First-principles data

Task: estimate the PET-OMat-S (machine-learned potential) result for Ag3Cu2In (P-6m2) (-1.5% biaxial strain in the (0001) plane).
Answer: average volume per atom 17 Å³ per atom

In experiments on SiO2 (P3121), the volume is 12.58 Å³/atom (diffraction).
Task: estimate the PBEsol result for SiO2 (P6_322).
Answer: average volume per atom 16 Å³ per atom

Task: estimate the r2SCAN result for HgMnSi (F-43m) (remark: not the ground state).
Answer: average volume per atom 20 Å³ per atom

Q: What does PET-OMat-S (machine-learned potential) give for NbWGeSi3 (Amm2) (+3.6% biaxial strain in the (100) plane)?
A: The average volume per atom is 16 Å³ per atom.

Task: estimate the PET-OMat-S (machine-learned potential) result for Ru3CoNi8 (Pmmm).
Answer: average volume per atom 12 Å³ per atom

Task: estimate the PBE result for LuVMo2 (P2/m).
Answer: average volume per atom 17 Å³ per atom

When unstrained ZnTe (P63mc) is measured, the volume is 27.59 Å³/atom (diffraction).
Q: What does PET-OMat-S (machine-learned potential) give for wurtzite ZnTe (P6_3mc) (+2.4% biaxial strain in the (0001) plane)?
A: The average volume per atom is 31 Å³ per atom.

Q: What does PET-OMat-S (machine-learned potential) give for Co4GeSi3 (P2_1) (+1.5% uniaxial strain along [001])?
A: The average volume per atom is 11 Å³ per atom.

Experiment gives Ru (P63/mmc) a volume of 13.55 Å³/atom (diffraction).
Q: What does r2SCAN give for hcp Ru?
A: The average volume per atom is 14 Å³ per atom.

Task: estimate the PBE result for HfSnO4 (P-42_1m).
Answer: average volume per atom 13 Å³ per atom

Task: estimate the PBEsol result for MnGe2 (Fmmm) (remark: not the ground state).
Answer: average volume per atom 14 Å³ per atom

Task: estimate the PBEsol result for CoNi2Si6 (Immm).
Answer: average volume per atom 13 Å³ per atom